With HSE06, we obtain for monoclinic C$_{13}$H$_{11}$Br$_2$N$_2$Sb (Cm, #8) (at 8 GPa) (remark: doubtful: the cell isn't fully relaxed) a volume per atom of 9.4 Å³ per atom. In experiments on C13H11Br2N2Sb (Cm) at ambient pressure, the volume is 12.23 Å³/atom (120 K, diffraction). Calculations on monoclinic Mn$_5$Fe (Cm, #8) (+0.8% biaxial strain in the (100) plane) with r²SCAN yield a volume per atom of 10.4 Å³ per atom.